DFT results

ilmenite-type NiMnO$_{3}$ / DFT (PBE) (remark: doubtful) / computed E$_{g}$: 0.86 eV [measured: NiMnO3 (rhombohedral, R-3): band gap = 2.2 eV (nanostructure, UV-visible absorption)]
Rb4PdPtC4 [C2/m], +4.5% shear strain between [010] and [100] / HSE06@PBE / computed E$_{g}$: 2.17 eV
HfWO5 [I4mm], at 1.5 GPa / PW91 / computed E$_{g}$: 1.58 eV
monoclinic ordered In$_{0.75}$Al$_{0.25}$N [Pm, No. 6] / mBJ / computed E$_{g}$: 1.38 eV
orthorhombic Bi$_{2}$NbO$_{6}$ [Pbca, No. 61] / r²SCAN+D3(BJ)-ATM+SOC / computed E$_{g}$: 0.00 eV
trigonal TiO$_{2}$ [P3$_{1}$21, No. 152] / DFT (PBE) / computed E$_{g}$: 3.40 eV [measured: TiO2 (phase not stated): band gap = 3.2 eV (bulk)]
tetragonal SnCd$_{6}$Se$_{7}$ [I4/mmm, No. 139] / rev-vdW-DF2 / computed E$_{g}$: 0.00 eV
Bi$_{2}$Sb$_{4}$Te$_{9}$, freestanding sheet, biaxial strain ε$_{∥}$ = +1% / HSE06@PBE / computed E$_{g}$: 0.99 eV
orthorhombic ordered AlP$_{0.25}$As$_{0.75}$ [Pmm2, No. 25], +1.5% (001) biaxial strain / HSE06@PBE / computed E$_{g}$: 1.95 eV
MgZnAl4O8 [F-43m], -3% uniaxial strain along [001] / DFT (PBE) / computed E$_{g}$: 4.32 eV
trigonal BiZnHgCl [P3m1, No. 156] / LAK / computed E$_{g}$: 0.00 eV
W2SeTe3 [P3m1], -0.8% biaxial strain in the (0001) plane / HSE06@PBE / computed E$_{g}$: 1.14 eV
MoSi2C3 [Imm2], -2.25% uniaxial strain along [100] / DFT (r2SCAN) / computed E$_{g}$: 0.00 eV
C [Fd-3m], -1% biaxial strain in the (001) plane / DFT (PBEsol) / computed E$_{g}$: 3.89 eV [measured: unstrained C (diamond, Fd-3m): band gap = 5.48 eV (298 K)]
LiBaB3S6 [Cc], +3% biaxial strain in the (001) plane / HSE06@PBE / computed E$_{g}$: 3.92 eV
cubic OsGe [P2$_{1}$3, No. 198], -0.8% (111) biaxial strain / HSE06@PBE / computed E$_{g}$: 0.76 eV
trigonal Bi$_{2}$SnSb$_{2}$Te$_{7}$ [P3m1, No. 156], +2.4% biaxial strain parallel to (0001), zero out-of-plane strain / PBE0@PBE (remark: doubtful: the step to a band edge, which was taken from another method's bands, may not hold here) / computed E$_{g}$: 0.78 eV
orthorhombic NiAuPtFe [Pmmm, No. 47] / WC / computed E$_{g}$: 0.00 eV
orthorhombic Sn$_{5}$In [F222, No. 22], -2% (001) biaxial strain / DFT (PBE) / computed E$_{g}$: 0.00 eV
hexagonal Sb$_{2}$AlP$_{3}$ [P-6m2, No. 187] / DFT (PBEsol) / computed E$_{g}$: 0.00 eV
trigonal LuLaO$_{3}$ [P3m1, No. 156], lattice fixed to that of LaScO$_{3}$ / hybrid DFT (HSE06) / computed E$_{g}$: 5.77 eV [measured: unstrained LuLaO3 (perovskite, Pnma): optical gap = 5.6 eV]
trigonal ordered Cd$_{0.5}$Zn$_{0.5}$S [P3m1, No. 156] / HSE06@PBE / computed E$_{g}$: 2.33 eV
rhombohedral ordered Ge$_{0.75}$Si$_{0.25}$ [R3m, No. 160], -2.4% (11-20) biaxial strain / HSEsol / computed E$_{g}$: 0.60 eV
orthorhombic ordered SnS$_{0.5}$Se$_{0.5}$ [Pmn2$_{1}$, No. 31] / r²SCAN+rVV10 / computed E$_{g}$: 0.88 eV